DFT results

## Cu2C2N2SeS in P3m1
DFT-PBEsol results
theoretical bandgap energy: 1.75 eV

## TaMoN in P4/nmm
BEEF-vdW results
elastic constant C33: 486.3 GPa
elastic constant C44: 141.8 GPa
polycrystalline Poisson's ratio ν (Hill average): 0.262
polycrystalline longitudinal elastic wave velocity vl: 6.376 km/s
S-wave velocity of the polycrystalline material: 3.624 km/s
Debye characteristic temperature from elastic data: 516.0 K

## 3R-MoSe2 in R3m, +2% uniaxial strain along [0001]
HLE17 results
remark: doubtful
me*: 0.78 m0
lab value: MoSe2 (1H monolayer, P63/mmc): electron mass = 0.8 m_e (monolayer, temperature dependence of Shubnikov-de Haas oscillation amplitude)

## molybdenum pentafluoride in C2/m
rev-vdW-DF2 results
atomic volume: 13.9 Å³/atom
lab value: volume = 14.65 Å³/atom (diffraction)

## CsSe3 in P-1, on the lattice of CsS3
EV93 results
me*: 0.69 m0

## LiZrNiIn in P4/nmm
DFT-HSE06 results
remark: doubtful: it includes the strain energy of another functional's geometry
ΔE relative to the F-43m configuration: 224.2 meV/atom

## Co2AgCu2In in P3m1
PBEsol+DMFT results
highest long-lived on-site d-electron moment in the paramagnetic (PM) phase: 0.747 μB
largest equal-time local magnetic moment of any d shell: 1.534 μB
effective mass enhancement: 2.397

## HfMo2Si3C6 in P3m1
PET-OMat-S (machine-learned potential) results
remark: without LO-TO splitting
highest-frequency Γ mode without LO–TO splitting: 799 cm-1

## Hg3RbNa2BiAs in P3m1
PET-MAD-S 1.6 (machine-learned potential) results
elastic constant C11: 26.36 GPa
elastic constant C12: 20.74 GPa
elastic constant C13: 14.89 GPa
elastic constant C33: 25.37 GPa
elastic constant C44: -5.60 GPa

## tetragonal rutile vanadium dioxide
r2SCAN+rVV10 results
theoretical bandgap energy: 0.00 eV
lab value: VO2 (P21/c): band gap = 0.6 eV

## ZnY2Cu2 in P4/mbm
HSE03 results
remark: doubtful
D(E) averaged from about 0.2 eV below to about 0.2 eV above EF: 0.714 states/eV per atom

## MgCuAgZn6 in Cm, (010) plane strained biaxially by -0.75%
DFT-PBEsol results
atomic volume: 14.3 Å³/atom

## magnesium hexafluorostannate in P-31c
DFT-r2SCAN results
E_onset (α = 10 μm⁻¹): 6.905 eV
R(589 nm): 3.071 %
real part of the complex refractive index at 589 nm: 1.425
extinction coefficient at 589 nm: 0.000
real part of the complex refractive index at 193 nm: 1.644
extinction coefficient at 193 nm: 0.081

## β-molybdenum monoboride in Cmcm
PET-MAD-S 1.6 (machine-learned potential) results
atomic volume: 10.3 Å³/atom
lab value: MoB (I41/amd): volume = 10.23 Å³/atom (diffraction)

## pyrochlore Lu2V2O7 in Fd-3m, spin polarisation off
vdW-DF results
theoretical bandgap energy: 0.00 eV

## PtNb2Se6 in C2/m, 2 GPa
rev-vdW-DF2 results
atomic volume: 21.0 Å³/atom

## ScSbSe3 in P21/m, (001) plane strained biaxially by -0.8%
r2SCAN+D3(BJ) results
atomic volume: 26.0 Å³/atom

## UWB4 in Cmmm
OFR2 results
remark: doubtful: it includes the strain energy of another functional's geometry
heat of formation: -0.49 eV/atom

## CeAuGe in P63mc, (11-20) plane strained biaxially by -2.4%
DFT-PBEsol results
atomic volume: 21.2 Å³/atom
lab value: unstrained CeAuGe (P63mc): volume = 22.79 Å³/atom (diffraction)

## ordered SrSn0.75Si0.25 in Pmm2
DFT-PBEsol results
atomic volume: 32.0 Å³/atom

## Co3Pb2Al in I4/mmm
PET-OMat-S (machine-learned potential) results
remark: without LO-TO splitting
highest-frequency Γ mode without LO–TO splitting: 265 cm-1

## Zn4Pb3SiAs8 in C2
DFT-r2SCAN results
D(E) averaged from about 0.4 eV below to about 0.4 eV above EF: 0.132 states/eV per atom

## COSe in R3m, lattice fixed to that of COS
HSE06+BSE results
binding energy of the lowest zero-momentum exciton: 3.286 eV
lowest bright exciton energy: 4.244 eV

## silver chloride in R3m
DFT-r2SCAN results
theoretical minimum direct band gap: 1.582 eV
lab value: AgCl (phase not stated): smallest direct gap = 5.46 eV (4.2 K, exciton peak plus binding energy, optical absorption)

## Sr2Ca2AsBiO in I4mm
DFT (LDA) results
theoretical bandgap energy: 0.98 eV

## LiNbCoAl in P4/nmm
MS0 results
D(E) averaged from about 0.4 eV below to about 0.4 eV above EF: 0.651 states/eV per atom

## CuAg5Sn2 in Pm
DFT-r2SCAN results
atomic volume: 18.1 Å³/atom

## Cd2Hg2S3Te in Pmmm
DFT-r2SCAN results
unit-cell parameter a: 3.939 Å
cell length b: 5.816 Å
c-axis length: 7.938 Å
mass density: 7.758 g/cm³
average nearest-neighbour interatomic distance: 2.755 Å

## Hg2SnGeBi3P in P1
PET-MAD-S 1.6 (machine-learned potential) results
Voigt–Reuss–Hill shear modulus: 11.65 GPa
Young's modulus (Voigt–Reuss–Hill average): 31.31 GPa
polycrystalline Poisson's ratio ν (Hill average): 0.344
polycrystalline longitudinal elastic wave velocity vl: 2.484 km/s
S-wave velocity of the polycrystalline material: 1.213 km/s
Debye characteristic temperature from elastic data: 126.8 K

## ZrRhGa in Pnma
vdW-DF-cx results
heat of formation: -0.81 eV/atom

## Ti2NiPt in Pmm2, at 2 GPa
DFT-PBEsol results
atomic volume: 14.1 Å³/atom

## CoAu3Cu in C2/c
DFT-PBEsol results
remark: not the ground state
average of the 12 shortest interatomic distances from the Co site: 2.748 Å